{"compound": "InScN2", "space_group": "No. 141", "system": "under 5 GPa", "method": "PBEsol", "cell volume per atom [A^3/atom]": 12}
{"compound": "B-Nb2O5", "system": "-1.6% [010] uniaxial strain", "method": "r2SCAN", "cell volume per atom [A^3/atom]": 12, "measured": "unstrained Nb2O5 (C2/c): volume = 11.91 Å³/atom (diffraction)"}
{"compound": "Sn3ZrS8", "space_group": "No. 12", "system": "uniaxial strain ∥ [010]: +1%, transverse dimensions constant", "method": "optB88-vdW", "strain energy per atom [meV per atom]": 0.888, "uniaxial stress (tension positive) [GPa]": 1.189}
{"compound": "In3AlP4", "space_group": "No. 215", "method": "PBEsol", "harmonic mean of the directional hole effective masses [m_0]": 0.222}
{"compound": "ZrGeO4", "space_group": "No. 125", "method": "SCAN", "electron effective mass m* [m_0]": 1.05}
{"compound": "L11 NiCu", "space_group": "R-3m", "method": "r2SCAN", "remark": "doubtful: it includes the strain energy of another functional's geometry", "formation enthalpy [eV atom⁻¹]": 0.1}
{"compound": "cubic spinel Rh2CuO4", "method": "PBEsol", "magnetic moment per atom [Bohr magnetons per atom]": 0.1}
{"compound": "Ta2MgO6", "space_group": "No. 113", "method": "SevenNet-0 (machine-learned potential)", "B0 [GPa]": 165, "measured": "Ta2MgO6 (P42/mnm): bulk modulus = 205.8 GPa (powder, high-pressure synchrotron X-ray diffraction)"}